Formula	Symmetry	Case	experiment	Method	Remark	Result
trigonal ordered WSe0.5Te1.5	P-3m1	-	-	MACE-MPA-0 (machine-learned potential)	doubtful: it includes the strain energy of another functional's geometry	energy relative to the P3m1 order with 7% unlike pairs -0.179 meV/atom
orthorhombic RuNiSi2	Pmc21	-	-	PBE	doubtful: it includes the strain energy of another functional's geometry	energy of formation -0.57 eV per atom
trigonal TiO2	P3221	-	TiO2 (P42/mnm): volume = 10.40 Å³/atom (diffraction)	Buckingham (force field)	-	volume 21.4 Å³ per atom
ReMoTe4	-	sheet	-	PET-OMAD-S (machine-learned potential)	-	mean in-plane Young's modulus of the sheet 86.48 N/m
trigonal TaSi3C3Sn	P3m1	-	-	PET-OMAD-S (machine-learned potential)	-	volume 13.7 Å³ per atom
Li3Ga	Fm-3m	+1% uniaxial strain along [111]	-	MACE-MPA-0 (machine-learned potential)	-	energy relative to the unstrained cell 0.283 meV/atom; uniaxial stress, positive in tension 0.550 GPa
Mg2Cd2Se3Te	P3m1	-	-	PBE	-	lowest optical phonon at the zone centre (negative if imaginary) 29.40 cm⁻¹
orthorhombic TaAsO5	Pnma	sheared by +3.6% between the [100] and [001] axes	-	HSE06@PBE	-	calculated band gap 4.90 eV
tetragonal V2OSeI2	P4mm	-	-	LDA	-	density of states within about 0.2 eV of the Fermi level 0.992 states/eV per atom; spin polarisation near the Fermi level 18.34 %; largest spin moment on one atom 1.558 μB
Bi2S3	-	nanosheet	-	PBE	-	electron affinity 5.35 eV
CdSO4	Cmcm	-	-	PBE	-	calculated smallest direct gap 3.494 eV
L12 Ni3Ge	-	at the lattice parameters of Ni3Mn	-	PBEsol	doubtful	density of states within about 0.2 eV of the Fermi level 0.463 states/eV per atom
monoclinic ordered TiTa0.5Nb0.5O4	Pm	-	-	PET-OMat-S (machine-learned potential)	-	volume 11.5 Å³ per atom
W2MoReS8	P3m1	-1.6% biaxial strain in the (0001) plane	-	PBE+D3(BJ)	-	lattice constant a 3.098 Å; lattice constant c 24.27 Å; density 7.460 g/cm³; mean distance to the nearest neighbour 2.397 Å; shortest distance from Mo to its first shell of neighbours 2.389 Å; longest distance from Mo to its first shell of neighbours 2.391 Å
tetragonal LaBiAl2O6	P4/nbm	-	-	r2SCAN+D3(BJ)	-	mean electron mass 0.59 electron masses
Sc2InB2N5	Immm	at 6 GPa	-	PBEsol	-	lattice constant a 2.849 Å; lattice constant b 4.454 Å; lattice constant c 14.99 Å; density 5.172 g/cm³; mean distance to the nearest neighbour 1.891 Å; mean distance from the B site to its 6 nearest neighbours 2.064 Å
cubic Si3As4	P-43m	at the lattice parameters of Ge3As4	-	LDA	-	hole mass (harmonic mean over directions) 0.354 m_e; shear modulus (Hill average) 34.79 GPa; Young's modulus (Hill average) 83.94 GPa; elastic constant C11 83.56 GPa; elastic constant C12 29.74 GPa
Fe2PtNi9	P4/mmm	+3% biaxial strain in the (100) plane	-	EAM (force field)	-	volume 11.3 Å³ per atom
orthorhombic Pb3Ge3Si4	Imm2	-	-	PBE	-	volume 27.4 Å³ per atom
Tl2SnPbI6	P4/m	on the lattice of Cs2SnPbI6	-	PBE	-	calculated smallest direct gap 1.266 eV
KLaTi2O6	P4/mmm	-	-	LDA	-	mean electron mass 0.58 electron masses
monoclinic Ni3Al4	C2/m	(100) biaxial strain, ε = -2.4%	-	PBEsol	-	lattice constant a 11.60 Å; lattice constant b 3.749 Å; lattice constant c 4.638 Å; density 4.892 g/cm³; mean distance to the nearest neighbour 2.362 Å; shortest distance from Ni to its first shell of neighbours 2.361 Å
trigonal GeSi2C3	P3m1	-	-	MACE-MPA-0 (machine-learned potential)	-	volume 11.1 Å³ per atom
rhombohedral PbCdSSe	R3m	uniaxially strained by +2% along [0001]	-	LDA	-	calculated band gap 0.45 eV